Simulation summary

* ordered Si$_{0.5}$Ge$_{0.125}$Sn$_{0.375}$ [Cm]: GGA-PBEsol V/N 25 Å³ per atom
* Sn$_{7}$Si$_{5}$ [P3m1], under an applied pressure of 1 GPa: GGA-PBE V/N 29 Å³ per atom
* CuAl$_{2}$SiO$_{6}$ [P$\bar{6}$m2], under an applied pressure of 3 GPa: revPBE V/N 10 Å³ per atom
* AlBNP [R3m]: PET-MAD-S 1.6 (machine-learned potential) V/N 11 Å³ per atom
* anatase TiO$_{2}$, biaxially strained by +1.5% in the (100) plane: GFN1-xTB (tight binding) V/N 10 Å³ per atom; vs experiment: unstrained TiO2 (I41/amd): volume 11.37 Å³/atom (298 K, diffraction)
* LaCuOSe [P4/nmm]: PET-MAD-S 1.6 (machine-learned potential) V/N 18 Å³ per atom; vs experiment: volume 18.19 Å³/atom (diffraction)
* In$_{6}$Ga$_{2}$Te$_{7}$S [Amm2], uniaxially strained by +1% along [100]: GGA-PBEsol V/N 29 Å³ per atom
* Mg$_{6}$SSe$_{5}$ [R3]: r2SCAN+D3(BJ) V/N 25 Å³ per atom
* RhCo [R$\bar{3}$m]: PET-OMat-S (machine-learned potential) V/N 13 Å³ per atom
* Ru$_{2}$CoPdSi$_{8}$ [P2/m]: GGA-PBE V/N 15 Å³ per atom
* Cu$_{4}$Sn$_{4}$AsP$_{3}$ [P$\bar{4}$3m]: GGA-PBE V/N 21 Å³ per atom
* InGaTe$_{3}$ [R32]: GGA-PBEsol V/N 30 Å³ per atom